DFT results

According to r2SCAN+U, szomolnokite (FeSO4·H2O) (C2/c) has a shear modulus of 24.8 GPa, a Young's modulus of 64.1 GPa, a Poisson ratio of 0.29, a density of 3.07 g/cm³, a hydrostatic bulk modulus of 47.0 GPa and a universal anisotropy index of 1.1. Experiment gives it a density of 2.97 g/cm³ (monoclinic) and a bulk modulus of 45.2 GPa (high-pressure XRD).
At the r2SCAN level, tetragonal Ir2MgNb (P4/mmm) shows a shear modulus of 79.4 GPa, a Young's modulus of 207 GPa, a Poisson ratio of 0.30, a density of 13.4 g/cm³, a hydrostatic bulk modulus of 174 GPa and a universal anisotropy index of 0.48.
According to r2SCAN, tetragonal CrMgRh6 (P4/mmm) has a shear modulus of 107 GPa, a Young's modulus of 275 GPa, a Poisson ratio of 0.29, a density of 10.4 g/cm³, a hydrostatic bulk modulus of 215 GPa and a universal anisotropy index of 0.64.
According to r2SCAN, orthorhombic Ge5Ti6 (Ibam) has a shear modulus of 92.8 GPa, a Young's modulus of 228 GPa, a Poisson ratio of 0.23, a density of 6.19 g/cm³, a hydrostatic bulk modulus of 138 GPa and a universal anisotropy index of 0.05.